{"formula": "Sr2SiF8", "sg": "C2/m", "xc": "DD-PBE0", "calculated minimum direct band gap [eV]": 12.54}
{"formula": "AlN", "sg": "F-43m", "case": "at 1.5 GPa", "measured": "AlN (F-43m): smallest direct gap = 5.93 eV (film, spectroscopic ellipsometry)", "xc": "GLLB-SC", "calculated minimum direct band gap [eV]": 6.472}
{"formula": "AlSiCN", "sg": "P3m1", "xc": "AM05", "calculated minimum direct band gap [eV]": 4.173}
{"formula": "Li2Sr2PSb", "sg": "P-6m2", "xc": "GGA-PBEsol", "calculated minimum direct band gap [eV]": 1.231}
{"formula": "Pb4ZnS5", "sg": "R-3m", "xc": "r2SCAN meta-GGA", "calculated minimum direct band gap [eV]": 0.742}
{"formula": "SeF6", "sg": "Im-3m", "case": "at 8 GPa", "xc": "DFT-LDA", "calculated minimum direct band gap [eV]": 3.989}
{"formula": "InSbF6", "sg": "C2/m", "case": "[100]–[010] shear strain: +1.5%", "xc": "r2SCAN+D3(BJ)-ATM", "remark": "doubtful: the cells may differ in a second way, such as a distortion that only some of them made, so their differences needn't come from the stated change", "calculated minimum direct band gap [eV]": 3.957}
{"formula": "Zn3S2Te", "sg": "I-4m2", "case": "(001) in-plane biaxial strain of +3.6%, no out-of-plane cell relaxation", "xc": "HSE06 hybrid DFT", "calculated minimum direct band gap [eV]": 1.974, "strain energy per atom [meV atom⁻¹]": 22.92, "mean biaxial stress (tension positive) [GPa]": 4.368}
{"formula": "RuAsTe", "sg": "P21/c", "case": "[100]–[010] shear strain: +1.8%", "xc": "RS-DDH", "calculated minimum direct band gap [eV]": 1.587}
{"formula": "Ba2Ta2O7", "sg": "Imma", "case": "keeping the Ba2Bi2O7 lattice", "xc": "r2SCAN+D3(BJ)", "calculated minimum direct band gap [eV]": 3.500}
{"formula": "Rb2PbCd2Se4", "sg": "C2/m", "case": "+1% [010] uniaxial strain", "xc": "rVV10", "calculated minimum direct band gap [eV]": 1.558}
{"formula": "PbZnO2", "sg": "Pnma", "case": "at 8 GPa", "xc": "vdW-DF3-opt2", "calculated minimum direct band gap [eV]": 1.569}
{"formula": "Ca2ScO3Cl", "sg": "P4/nmm", "xc": "LMBJ", "calculated minimum direct band gap [eV]": 5.704}
{"formula": "HfZrSnSe6", "sg": "P312", "case": "(0001) biaxial strain, ε = -1%", "xc": "B1WC", "calculated minimum direct band gap [eV]": 1.030}
{"formula": "ZnBiInS4", "sg": "Imma", "xc": "DD-r2SCANH", "calculated minimum direct band gap [eV]": 2.466}
{"formula": "ordered Mg0.5Zn0.5O", "sg": "R3m", "measured": "Mg0.5Zn0.5O (alloy, P63mc): band gap = 4.5 eV (film)", "xc": "MS-B86bl", "calculated minimum direct band gap [eV]": 1.821}